DFT results

[DFT (PBEsol)] nickel germanide (#59): density = 8.537 g/cm^3, avg. NN distance rNN = 2.353 Å, unit cell dimension a = 3.210 Å, b-axis length = 3.308 Å, cell length c = 4.811 Å, ⟨d⟩ from the Ge site to its 6 NNs = 2.440 Å
[r²SCAN+SOC] Rh3Pt (I4/mmm): enthalpy of formation = 0.0 eV/atom
[DFT (PBEsol)] Cs2NaCdF6 (#225), at 4 GPa (remark: without LO-TO splitting): highest-frequency Γ mode without LO–TO splitting = 435 cm^-1
[DFT (PBEsol)] NaSrAlH6 (F-43m), +1.5% shear strain between [001] and [110]: wavenumber of the lowest-lying optical phonon at the Brillouin zone centre (negative if imaginary) = 134.2 cm^-1, mean high-frequency relative permittivity = 4.136, mean long-wavelength refractive index = 2.034
[QSGW] rock salt magnesium telluride, at 2 GPa: calculated direct gap Eg,dir = 3.804 eV; vs observed: MgTe (F-43m) at ambient pressure: band gap 3.6 eV
[revTPSS] Cd4ZnTe5 (#119): atomic volume = 34 A^3/atom
[r2SCAN meta-GGA] Hg6SSeTe4 (#156), on the lattice of Cd6SSeTe4: avg. NN distance rNN = 2.736 Å, ⟨d⟩ from the Hg site to its 4 NNs = 2.765 Å
[HSE06 hybrid DFT] MgCdSe2 (#122): density = 4.428 g/cm^3, avg. NN distance rNN = 2.598 Å, unit cell dimension a = 6.041 Å, cell length c = 12.11 Å, average distance between Cd and its 4 nearest neighbours = 2.660 Å
[WC] TiCu3S4 (#215) (remark: doubtful: the average over energy may be far from the value at the Fermi level itself, and can even change the other way): DOS near EF (about ±0.2 eV) = 1.000 states/eV per atom
[r²SCAN+rVV10] yttrium bromide (#12): ⟨d⟩ from the Y site to its 6 NNs = 2.795 Å
[SCAN+rVV10] ZrAg5Ga (#123): calculated energy band gap = 0.0 eV
[r²SCAN-L] γ-iron disilicide, -0.5% biaxial strain in the (111) plane: DOS near EF (about ±0.2 eV) = 0.881 states/eV per atom, average Fermi velocity = 4.046 10⁵ m/s, E(ε) − E(0) = 0.410 meV atom⁻¹, mean in-plane stress σ∥ (positive = tensile) = -0.880 GPa
[r2SCAN meta-GGA] Cu2IrAg (#123) (remark: without LO-TO splitting): highest-frequency Γ mode without LO–TO splitting = 240 cm^-1
[DFT (PBEsol)] Pb2TaO4 (#139), at 2 GPa: atomic volume = 15 A^3/atom
[r²SCAN+D4] CsK2TlCl4 (#10): ε(0) = 10
[DFT-LDA] Cd3Cu3S2Se4 (P-3m1) (remark: doubtful): DOS near EF (about ±0.4 eV) = 0.361 states/eV per atom
[r2SCAN meta-GGA] KNaLi2Be4Sb3P (#8) (remark: doubtful: this method may have relaxed the cell to another structure than the given one): ε(0) = 14
[MACE-MPA-0 (machine-learned potential)] CuAl (#123) (remark: doubtful: it relaxed to a cell whose proportions differ from the given one's by over 8%): wavenumber of the lowest-lying optical phonon at the Brillouin zone centre (negative if imaginary) = 190.3 cm^-1
[r2SCAN meta-GGA] BaSrHf3S8 (#8): directionally averaged hole effective mass (harmonic mean) = 1.683 m₀, Γ-point frequency of the computational cell's topmost phonon branch = 357.7 cm^-1, ΔH_mix relative to Sr2Hf3S8 (C2/m) and Ba2Hf3S8 (C2/m) = 4.046 meV atom⁻¹
[WC] Zn2OS (#122): calculated energy band gap = 1.0 eV; vs observed: ZnO0.5S0.5 (alloy): band gap 2.6 eV (film)
[PET-OMAD-S+D3(BJ) (machine-learned potential)] CsKAuSb (#11), at 2 GPa: atomic volume = 31 A^3/atom
[r²SCAN+D3(BJ)] Nb2S3O (#6): atomic volume = 18 A^3/atom
[PET-OMAD-S (machine-learned potential)] VTa4TiC6 (P-3m1): atomic volume = 10 A^3/atom
[EAM (force field)] Pt4AgTi3Cu2 (#47): polycrystalline shear modulus in the Voigt-Reuss-Hill approximation = 45.81 GPa, Hill-averaged Young's modulus = 125.5 GPa, Γ-point frequency of the computational cell's topmost phonon branch = 260.1 cm^-1, νH = 0.370, longitudinal sound speed in the polycrystalline material = 4.173 km/s, aggregate shear-wave velocity VS = 1.897 km/s
[DFT (PBEsol)] YNiCuZn (R3m): enthalpy of formation = -0.3 eV/atom
[r2SCAN meta-GGA] pyrite-type PbO2 (Pa-3): enthalpy of formation = -0.9 eV/atom; vs observed: PbO2 (tetragonal, P42/mnm): formation enthalpy -277.4 kJ/mol (298 K)
[MVS] Li3Ga (#225): DOS near EF (about ±0.2 eV) = 0.367 states/eV per atom, average Fermi velocity = 8.822 10⁵ m/s
[optPBE-vdW] LiFePb2O6 (#146): net spin moment = 0.1 Bohr magnetons per atom
[r2SCAN meta-GGA] SnGe13 (#119): unit cell dimension a = 4.059 Å, cell length c = 40.22 Å, density = 5.327 g/cm^3, avg. NN distance rNN = 2.477 Å
[r2SCAN meta-GGA] Li2GeMoN4 (#82): atomic volume = 12 A^3/atom
[r2SCAN meta-GGA] LaBiO2Te (#107): directionally averaged hole effective mass (harmonic mean) = 0.607 m₀
[WC] ZrNi2P2 (#139): atomic volume = 13 A^3/atom